Simulation summary

LiCuIn2Se2S2 (#5) by PBEsol+D3 → mean atomic volume 22.6 Å³/atom
WNi3 (#194), biaxially strained by +1.2% in the (11-20) plane by MEAM (force field) → mean atomic volume 11.9 Å³/atom
Cr2Hf2C3 (#160), biaxially strained by +2% in the (10-10) plane by r²SCAN → mean atomic volume 11.7 Å³/atom
Cs2LiCrF6 (#164) by PBE0-1/3 → mean atomic volume 17.4 Å³/atom
PtMo2Se2Te4 (#187), biaxially strained by -1% in the (0001) plane by r²SCAN+rVV10 → mean atomic volume 25.1 Å³/atom
Pb3ZrNb2O9 (#8) by PBEsol → mean atomic volume 13.6 Å³/atom
AgGaTeS (#24) by LDA → mean atomic volume 24.4 Å³/atom
Fe5NiPt6 (#71) by PBEsol (remark: not the ground state) → mean atomic volume 13.3 Å³/atom
Cr4FeAl5 (#123) by PBEsol → mean atomic volume 13.1 Å³/atom
Pb4SnSe3Te2 (#166) by PET-OMat-S (machine-learned potential) → mean atomic volume 31.6 Å³/atom
B2 IrAl (Pm-3m), +2% uniaxial strain along [110] by r²SCAN → mean atomic volume 13.5 Å³/atom
HfTaW2Ge2 (#99) by vdW-DF-cx → mean atomic volume 16.5 Å³/atom
ZnAl2SnN4 (#121) by r²SCAN → mean atomic volume 11.8 Å³/atom
SrCa3Ir2Ag2N2 (#65) by r²SCAN+SOC → mean atomic volume 20.0 Å³/atom
TaZnIn2 (#123) by r²SCAN → mean atomic volume 18.7 Å³/atom
ZrTe3 (#63), pressurized to 4.5 GPa by r²SCAN+D3(BJ) → mean atomic volume 27.0 Å³/atom [experiment: ZrTe3 (P21/m) at ambient pressure: volume = 28.95 Å³/atom (293 K, diffraction)]
Ba2Pt4GeSb3 (#115), biaxially strained by +1.6% in the (110) plane by MACE-MPA-0 (machine-learned potential) → mean atomic volume 24.3 Å³/atom
C6H6IN (#11) by rVV10 → mean atomic volume 11.6 Å³/atom
YFeC2 (#38) by HSE06 (remark: doubtful) → mean atomic volume 12.5 Å³/atom
Mg3P2O8 (Cmce) by PBEsol → mean atomic volume 9.9 Å³/atom [experiment: Mg3P2O8 (P21/c): volume = 10.99 Å³/atom (diffraction)]
PdCuAsO (#129) by r²SCAN → mean atomic volume 16.5 Å³/atom
VZrS4 (I-4) by PET-OMat-S (machine-learned potential) → mean atomic volume 28.5 Å³/atom
LaY2ScP4 (#74), biaxially strained by -0.75% in the (001) plane by SOGGA11 → mean atomic volume 23.1 Å³/atom
Sr2IrO4 (#10) by SevenNet-0 (machine-learned potential) → mean atomic volume 17.2 Å³/atom [experiment: Sr2IrO4 (I41/acd): volume = 13.89 Å³/atom (diffraction)]
SrMnAlIn2 (#123) by optB86b-vdW+U (remark: not the ground state; doubtful) → mean atomic volume 23.7 Å³/atom
C2F4 (#14) by HSE06+D3 → mean atomic volume 12.9 Å³/atom
C8H6Se2 (P21/c) by r²SCAN+D3(BJ) → mean atomic volume 12.0 Å³/atom
Sr2NiPdSe4 (#12) by PBEsol → mean atomic volume 24.4 Å³/atom
K2BiSbO4 (C2) by MACE-MPA-0+D3(BJ) (machine-learned potential) → mean atomic volume 18.6 Å³/atom
GeC (#156), pressurized to 5 GPa by r²SCAN → mean atomic volume 11.6 Å³/atom
Cd2Hg4Se3S3 (P1), -1% biaxial strain in the (010) plane by PBEsol → mean atomic volume 26.7 Å³/atom
Ge2SnSSe5 (Cm) by rev-vdW-DF2 → mean atomic volume 23.7 Å³/atom